GaB2AsSb2 (P3m1)
functional: PET-OMat-S (machine-learned potential)
bulk modulus: 74 GPa

Mg3ZnSe4 (P-6m2)
functional: MACE-MPA-0 (machine-learned potential)
bulk modulus: 48 GPa

TaCu (P4/nmm)
functional: EAM (force field)
remark: doubtful: it relaxed to a cell whose proportions differ from the given one's by over 8%
bulk modulus: 112 GPa

ScIn3O6 (R-3)
functional: SevenNet-l3i5+D3(BJ) (machine-learned potential)
bulk modulus: 161 GPa

Na (P6_3/mmc)
functional: DFT (PBEsol)
bulk modulus: 8 GPa
measured: Na (Im-3m): bulk modulus 6.8 GPa (isothermal)

Zn7S4Se3 (R3m)
functional: MACE-MPA-0 (machine-learned potential)
bulk modulus: 63 GPa

diamond cubic Si (Fd-3m)
functional: r²SCAN+rVV10
bulk modulus: 99 GPa
measured: bulk modulus 97.7 GPa (diamond, 0 K)

pyrite-type SnO2 (Pa-3)
functional: DFT (PBEsol)
bulk modulus: 212 GPa
measured: bulk modulus 246 GPa (powder, multi-anvil X-ray diffraction)

ZrAl2 (Fd-3m)
functional: PET-OMat-S (machine-learned potential)
bulk modulus: 110 GPa

Cu2HgCl4 (I-42m)
functional: r2SCAN meta-GGA
bulk modulus: 20 GPa

Hg2SSe (R3m)
functional: r2SCAN meta-GGA
bulk modulus: 53 GPa

Cd4MgSe5 (I-4m2)
functional: PBEsol+D3(BJ)
bulk modulus: 56 GPa

beta-brass (CuZn) (Pm-3m)
functional: DFT (PBEsol)
remark: doubtful
bulk modulus: 139 GPa
measured: bulk modulus 116.1 GPa (298 K, adiabatic, from single-crystal elastic constants, ultrasonic)

cubic perovskite YAlO3 (Pm-3m)
functional: PBEsol+D3(BJ)-ATM
bulk modulus: 222 GPa
measured: YAlO3 (Pnma): bulk modulus 192 GPa (isothermal equation of state from diffraction to 8.8 GPa)

InAl2P3 (P3m1), same cell size and shape as InAl2As3
functional: DFT (PBEsol)
bulk modulus: 47 GPa

W3Pt (Pm-3m), same cell size and shape as Ni3Pt
functional: DFT (PBE)
bulk modulus: 833 GPa

PbSiC2 (R3m)
functional: DFT (PBE)
bulk modulus: 133 GPa

L12 MnZn3
functional: DFT (PBE)
remark: not the ground state
bulk modulus: 86 GPa

BaSr2Ti3O9 (Cmmm)
functional: rigid-ion Morse (force field)
bulk modulus: 167 GPa

Ga8P3As2Sb3 (Pm)
functional: SevenNet-0 (machine-learned potential)
bulk modulus: 53 GPa

GeC3O8 (C2)
functional: MACE-MPA-0 (machine-learned potential)
bulk modulus: 71 GPa

PdMg (P4/mmm)
functional: PET-MAD-S 1.6 (machine-learned potential)
remark: doubtful: it relaxed to a cell whose proportions differ from the given one's by over 8%
bulk modulus: 92 GPa

Cd2STe (P3m1)
functional: Stillinger-Weber (force field)
bulk modulus: 49 GPa

MnCoPdNi (Pmmm)
functional: PET-OMat-S (machine-learned potential)
bulk modulus: 134 GPa